La2AuAgAl6 [P4mm] by vdW-DF-cx → N(E) within ~0.4 eV of EF 0.294 states/eV per atom
CoCuAl₂ [No. 123], ruthenium atom occupying a cobalt lattice site, 25% Ru substitution by vdW-DF-cx → N(E) within ~0.4 eV of EF 0.405 states/eV per atom, net spin magnetization integrated over the cell 0.000 Bohr magnetons, largest single-site spin moment (m_max) 0.000 Bohr magnetons
LaPt₃Si [No. 25], germanium atom occupying a silicon lattice site, 1 out of 6 by r²SCAN → N(E) within ~0.4 eV of EF 0.484 states/eV per atom
CrPt3Se8, sheet by GGA-PBE (remark: not the ground state; doubtful) → N(E) within ~0.4 eV of EF 0.393 states/eV per atom, DOS spin polarization near EF 43.21 %
Nb₂CSn MAX phase [No. 194] by r²SCAN → N(E) within ~0.4 eV of EF 0.469 states/eV per atom
SrCu₂Ge₂ [No. 139], neutral germanium vacancy, supercell size: 25 atoms by LDA → N(E) within ~0.4 eV of EF 0.360 states/eV per atom
Si₂CGe [No. 8], boron atom occupying a carbon lattice site (site 1 of 3), 16.7% B substitution by GGA-PBE → N(E) within ~0.4 eV of EF 0.119 states/eV per atom
Laves phase CsBi2 [Fd-3m] by GGA-PBE (remark: doubtful) → N(E) within ~0.4 eV of EF 0.372 states/eV per atom
Nb₂AsP [No. 44], subjected to -0.75% equibiaxial strain parallel to (001), a {001} plane of the underlying tetragonal lattice by GGA-PBEsol → N(E) within ~0.4 eV of EF 0.273 states/eV per atom
Li₂PdIn [No. 216], lead atom occupying an indium lattice site, 1 out of 8 by PW91 (remark: doubtful) → N(E) within ~0.4 eV of EF 0.361 states/eV per atom
Ta₅NbN₆ [No. 8] by LDA (remark: doubtful) → N(E) within ~0.4 eV of EF 0.122 states/eV per atom
AgCuAs2S2 [Pmn21] by LDA → N(E) within ~0.4 eV of EF 0.103 states/eV per atom
VTaC₂ [No. 123], boron atom occupying a carbon lattice site (next to 4 Ta and 2 V), 1 out of 16 by GGA-PBEsol → N(E) within ~0.4 eV of EF 0.493 states/eV per atom
HfNbO₄ [No. 7] by GGA-PBE (remark: doubtful: the average over energy may be far from the value at the Fermi level itself, and can even change the other way) → N(E) within ~0.4 eV of EF 0.404 states/eV per atom
Pb₄C₃Ge [No. 115], neutral carbon vacancy (site 1 of 2), supercell size: 32 atoms by rev-vdW-DF2 → N(E) within ~0.4 eV of EF 0.250 states/eV per atom
MoSi₇C₈ [No. 160], gallium atom occupying a silicon lattice site (site 5 of 7), 14.3% Ga substitution by WC (remark: doubtful: the average over energy may be far from the value at the Fermi level itself, and can even change the other way) → N(E) within ~0.4 eV of EF 0.113 states/eV per atom
Ga₃AsBi₂ [No. 8] by GGA-PBEsol → N(E) within ~0.4 eV of EF 0.084 states/eV per atom
InGaAsN [No. 25] by WC → N(E) within ~0.4 eV of EF 0.249 states/eV per atom
Mo2AlC MAX phase [P63/mmc], neutral N interstitial, 32-atom cell by GGA-PBE → N(E) within ~0.4 eV of EF 0.546 states/eV per atom
Si7C [C2/m] by GGA-PBE → N(E) within ~0.4 eV of EF 0.094 states/eV per atom
fcc lanthanum metal, neutral lanthanum vacancy, supercell size: 36 atoms by GGA-PBEsol → N(E) within ~0.4 eV of EF 1.620 states/eV per atom
TiTaCo6 [P4/mmm], neutral Co vacancy (next to 8 Co and 4 Ti), 32-atom cell by LDA → N(E) within ~0.4 eV of EF 1.231 states/eV per atom
YPt₂Si₂ [No. 129] by GGA-PBEsol → N(E) within ~0.4 eV of EF 0.456 states/eV per atom
Fe2Ni [I4/mmm], Cr substituting for Fe, under -2% of biaxial strain in the (001) plane, 5.56% Cr by GGA-PBE (remark: doubtful) → N(E) within ~0.4 eV of EF 0.863 states/eV per atom, DOS spin polarization near EF -17.76 %, net spin magnetization integrated over the cell 43.47 Bohr magnetons, largest single-site spin moment (m_max) 2.470 Bohr magnetons
B2 YCu by GGA-PBEsol → N(E) within ~0.4 eV of EF 0.718 states/eV per atom, Voigt–Reuss–Hill shear modulus 37.01 GPa, Hill Young's modulus EH 95.92 GPa, C11 121.8 GPa, C12 56.48 GPa, C44 40.21 GPa [experiment: C11 113.4 GPa (300 K, experiment quoted from Morris et al. 2004), C12 47.7 GPa, C44 32.3 GPa (300 K, experiment quoted from Morris et al. 2004)]
Si₄GeSn₃ [No. 3] by r2SCAN+SOC → N(E) within ~0.4 eV of EF 0.041 states/eV per atom
TiWC2 [R-3m] by GGA-PBE → N(E) within ~0.4 eV of EF 0.338 states/eV per atom
Ti₃SeS₂ [No. 187], hafnium atom occupying a titanium lattice site (next to 3 S and 3 Se), 1 out of 12 by SCAN → N(E) within ~0.4 eV of EF 0.280 states/eV per atom
Al6N5P [P3m1], neutral Al vacancy (site 1 of 6), 36-atom cell by GGA-PBE (remark: doubtful) → N(E) within ~0.4 eV of EF 0.160 states/eV per atom
V₂CN [No. 123], tungsten atom occupying a vanadium lattice site (next to 4 C and 2 N), 1 out of 16 by r²SCAN → N(E) within ~0.4 eV of EF 0.662 states/eV per atom
Ga₃Ge₂ [No. 166] by GGA-PBE → N(E) within ~0.4 eV of EF 0.437 states/eV per atom
Lu₂Fe₃NiB₄C₂ [No. 21] by LDA → N(E) within ~0.4 eV of EF 0.601 states/eV per atom, DOS spin polarization near EF -43.70 %, largest single-site spin moment (m_max) 1.384 Bohr magnetons, enthalpy of mixing ΔH_mix from the I4/mmm end members LuNi₂B₂C and LuFe₂B₂C 9.707 meV per atom